First-principles data

formula	symmetry	system	measured	method	result
Cs3Cu3Se4	Immm	no spin	-	DFT-r2SCAN	calculated density 4.85 g/cm³; cohesive energy Ec 3.12 eV atom⁻¹; Fermi-level density of states 0.47 per eV per atom
RbFeO2	P212121	-	RbFeO2 (Pbca): ordered moment 3.925 μB (for Fe, neutron powder diffraction)	r²SCAN+U	max. atomic moment 3.67 μ_B; Js 0.00 T; energy by which FM order is favored over the best competing order -327 meV per magnetic atom
CaCo2B2	Pnma	-	-	DFT-r2SCAN	calculated density 4.82 g/cm³; decomposition energy ΔEd (compound minus competing phases) 151 meV atom⁻¹; cohesive energy Ec 4.98 eV atom⁻¹; Fermi-level density of states 0.34 per eV per atom
monoclinic Li₇N₂Cl	C2/c, no. 15	-	-	DFT-r2SCAN	calculated density 1.60 g/cm³; decomposition energy ΔEd (compound minus competing phases) 68 meV atom⁻¹; cohesive energy Ec 2.91 eV atom⁻¹
CaVO3	Imma	-	-	DFT-r2SCAN	max. atomic moment 0.81 μ_B; Js 0.22 T; absolute value of the spin polarization at EF 100 %; energy by which FM order is favored over the best competing order 15 meV per magnetic atom
Cs2LuAlO4	Pca21	-	-	DFT-r2SCAN	volume 20 A^3/atom
orthorhombic Pd₃Bi₂	Pmmn, no. 59	-	-	DFT-r2SCAN	total magnetic moment per atom 0.0 μB per atom
rhombohedral Ba₄S₃Cl₂	R3̄m, no. 166	-	-	G0W0 with the Bethe-Salpeter equation (from r²SCAN)	lowest direct exciton energy (G0W0+BSE) 4.01 eV; theoretical electron–hole binding energy counted in the optical gap E_opt 0.57 eV
orthorhombic NiUS₃	Pnma, no. 62	-	-	DFT-r2SCAN	E_form -1.3 eV atom⁻¹
cubic Cu₃MnSe₄	P4̄3m, no. 215	-	-	r²SCAN+rVV10	E_form -0.3 eV atom⁻¹
LiGd2AsO6	P21/c	-	-	DFT-PBE	theoretical Eg 3.3 eV
trigonal LiGa₂S₂Br	P3m1, no. 156	-	-	DFT-r2SCAN	total magnetic moment per atom 0.0 μB per atom
SrAgAs	P63/mmc	-	-	DD-RSH-CAM with spin-orbit coupling	theoretical Eg 0.4 eV
tetragonal Sc₄SiSb₂	I4/mcm, no. 140	-	-	DFT-PBE	total magnetic moment per atom 0.0 μB per atom
monoclinic Na₃Ag₂Cu(CN)₆	C2/m, no. 12	-	-	DFT-r2SCAN	total magnetic moment per atom 0.0 μB per atom
tetragonal CaBe(CO₃)₂	I4̄2d, no. 122	-	-	DFT-r2SCAN	calculated density 2.77 g/cm³; cohesive energy Ec 6.05 eV atom⁻¹